Computed values

With HSE06@PBE, we obtain for a 2D sheet of Sb₂Se₂Te (under an in-plane biaxial strain of +4.5%) a computed band gap of 0.70 eV. Experimentally, unstrained LaScO3 (Pnma) has a volume of 13.31 Å³/atom (diffraction). Calculations on LaScO3 (C2/m) (-1.5% biaxial strain in the (100) plane) with GGA-PBEsol yield a volume of 15.7 Å³/atom. With GGA-PBE, we obtain for CdSe₂Zn (P-4m2) (constrained to the CdZnS₂ lattice) (remark: doubtful) a mean electronic relative permittivity of 7.314 and a long-wavelength refractive index (mean over directions) of 2.704. As measured, N4Si3 (P63/m) has a volume of 10.40 Å³/atom (295 K, diffraction). With GGA-PBEsol, we obtain for beta-N₄Si₃ (relaxed from P63) a volume of 10.6 Å³/atom. In experiments on unstrained Mn0.50Zn0.50 (alloy, β1, CsCl type, Pm-3m), the ordered moment is 3.4 μB (for Mn, canted, total Mn moment, neutron diffraction). With RPBE, we obtain for B2 MnZn (Pm-3m) (-0.8% (001) biaxial strain) a density of states within about 0.4 eV of the Fermi level of 0.551 states/eV per atom, a largest spin moment on one atom of 3.734 μB, an energy relative to the unstrained cell of -0.358 meV/atom and a mean in-plane stress, positive in tension of -0.123 GPa. Calculations on Nb₂W₃ (I4/mmm) with r²SCAN yield a volume of 16.6 Å³/atom. With rev-vdW-DF2, we obtain for Sn3GeO4 (C2/m) (-1.5% uniaxial strain along [001]) (remark: doubtful: the gap is so narrow that the bands may be inverted) a hole mass (harmonic mean over directions) of 1.447 m_e. Calculations on Ni2AgCu3 (Pm) with LDA yield a density of states within about 0.2 eV of the Fermi level of 0.593 states/eV per atom. With optB86b-vdW, we obtain for Ba₂CsI₂P (P-6m2) ([0001]–[11-20] shear strain: +3.38%) a hole mass (harmonic mean over directions) of 2.205 m_e. With GGA-PBEsol, we obtain for HgMn₃S₃Se (Pm) (remark: doubtful) an energy of formation of -0.30 eV/atom. Calculations on PtSe₄Sn (P-3m1) with GGA-PBE yield a density of states within about 0.2 eV of the Fermi level of 0.161 states/eV per atom. With PET-OMat-S (machine-learned potential), we obtain for CoFe₂Ni (P4/mmm) (+1% axial strain in the [001] direction) a volume of 11.5 Å³/atom. Calculations on CO₄Si (P6₃mc) with SevenNet-0+D3(BJ) (machine-learned potential) yield an energy of formation of -1.74 eV/atom. With r²SCAN, we obtain for CuPt-ordered GaAlAs2 (R3m) (at 1 GPa) a lattice constant a of 3.994 Å, a lattice constant c of 19.56 Å, a density of 4.544 g/cm³, a mean distance to the nearest neighbour of 2.445 Å, a shortest distance from Ga to its first shell of neighbours of 2.447 Å and a longest distance from Ga to its first shell of neighbours of 2.449 Å. With GGA-PBEsol, we obtain for Co3Ni3Sn4TeS3 (Cm) (-2.4% uniaxial strain along [010], other dimensions held) a density of states within about 0.4 eV of the Fermi level of 0.633 states/eV per atom, an energy relative to the unstrained cell of 4.683 meV/atom and a uniaxial stress, positive in tension of -4.172 GPa. With GGA-PBE, we obtain for GeSi3C (C2/m) a volume of 16.3 Å³/atom.